First-principles data

According to GGA-PBEsol, MgZr3 [Pm-3m] has a calculated bandgap energy of 0.00 eV.

At the HSE06 hybrid DFT level, LaAu5Zn [I-4m2] shows a calculated bandgap energy of 0.00 eV.

According to r2SCAN meta-GGA, NiPt2Au9 [C2/m] ((001)-plane biaxial strain: +3%) has a calculated bandgap energy of 0.00 eV.

According to DD-PBE0, ZrPt2S2Se4 [C2/m] has a calculated bandgap energy of 0.96 eV.

At the GGA-PBEsol level, Co2NiIn2 [R3m] shows a calculated bandgap energy of 0.00 eV.

According to HSE06+D3(BJ), Hf2TaSe4Te2 [C2/m] has a calculated bandgap energy of 0.00 eV.

According to r2SCAN meta-GGA, Ba3HfTi2P6 [C2/m] has a calculated bandgap energy of 0.00 eV.

According to HSEsol, In3AsS2Se4 [Cm] (on the lattice of Sb3AsS2Se4) has a calculated bandgap energy of 0.92 eV.

According to PBE0, ordered Hg0.8Zn0.2S [I-4m2] has a calculated bandgap energy of 1.40 eV.

At the GW (G₀W₀@HSE06) level, Ba3SrNb2O9 [P-3m1] (ε = +3% along [11-20], all other strain components zero) shows a calculated bandgap energy of 4.91 eV.

At the HISS level, V2O5 [P-1] (remark: doubtful: it relaxed to a cell whose proportions differ from the given one's by over 8%) shows a calculated bandgap energy of 4.37 eV. When V2O5 (Pmmn) is measured, the band gap is 2.3 eV.

According to vdW-DF2, AlB2N3 [P3m1] (at p = 1.5 GPa) has a calculated bandgap energy of 3.71 eV.

According to DFT-LDA, CaFeOS [Cmc21] (on the lattice of CaCoOS) has a calculated bandgap energy of 0.00 eV. As measured, unstrained CaFeOS (polar hexagonal layered, CaZnOS type, P63mc) has a band gap of 1.43 eV (powder, diffuse reflectance UV-visible spectroscopy).

At the HSE12s level, Sr2RuGaO6 [Fm-3m] (remark: not the ground state) shows a calculated bandgap energy of 2.64 eV.

At the HSE06 hybrid DFT level, Na2YbCl4 [I4/mmm] shows a calculated bandgap energy of 1.97 eV.

According to HSE06 hybrid DFT, ordered Sn0.5Si0.5O2 [P6_3] has a calculated bandgap energy of 5.05 eV.

At the M06-SX level, SrCuSn [P6_3/mmc] shows a calculated bandgap energy of 0.00 eV.

According to HSE06 hybrid DFT, NiAs-type BaO [P63/mmc] has a calculated bandgap energy of 3.84 eV. Experimentally, BaO (rocksalt, Fm-3m) has a band gap of 4.0 eV.

According to HSE06 hybrid DFT, Mg5S4Te [I-4m2] (+2% biaxial strain in the (001) plane) has a calculated bandgap energy of 2.73 eV.

According to DFT-LDA, ordered YP0.5Sb0.5 [P4/mmm] has a calculated bandgap energy of 0.00 eV.

At the r2SCAN50 level, PbZn3TeSe3 [Pm] shows a calculated bandgap energy of 3.82 eV.

According to r2SCANh, LaLu3O6 [Pmn21] (+2% biaxial strain in the (100) plane) has a calculated bandgap energy of 3.72 eV.

At the HSE06 hybrid DFT level, Sr2Al3 [Fdd2] shows a calculated bandgap energy of 0.00 eV.

At the PBE0-1/3 level, GeClBr [Pnma] (constrained to the GeClI lattice) shows a calculated bandgap energy of 4.67 eV.